Simulation summary

Formula; Space group; System; Functional; Result; experimental value
Au2CsF7; #1; -; r2SCAN; "density 5.72 g/cm³; cohesive energy 2.99 eV/atom"; -
WSrBa2O6; #12; -; DD-r2SCANH with spin-orbit coupling; excess of the least direct gap over the band gap by DD-r2SCANH 0.13 eV; -
Mo6LuS8; #148; -; r2SCAN, from the optical spectrum; plasma energy of the free electrons 1.50 eV; -
ordered MgIn0.5Ga0.5; #51; spin-unpolarized; r2SCAN; volume 20.6 Å³ per atom; -
NaBa2TcH6; Fm-3m; -; r2SCAN; theoretical band gap 1.27 eV; -
Al5AsO9; #36; -; HSE06; theoretical least direct gap 6.07 eV; -
SnAgMgLi; #216; -; PBEsol; volume 18.4 Å³ per atom; -
AlPtGe; #216; -; r2SCAN; magnetic moment 0.00 μB per atom; -
lithium thiogallate (LiGaS2); #122; -; r2SCAN; electronic permittivity by r2SCAN 4.59; -
rubidium germanium chloride (RbGeCl3); #160; -; HSE06; volume 34.4 Å³ per atom; RbGeCl3 (P21/m): volume = 30.86 Å³/atom (diffraction)
PbHgO3; R-3c; -; r2SCAN; magnetic moment 0.00 μB per atom; -
Ir5PtBe3; I4mm; -; r2SCAN; "density 18.17 g/cm³; energy above competing phases 26 meV/atom; cohesive energy 6.29 eV/atom; states at Fermi level 0.46 per eV per atom"; -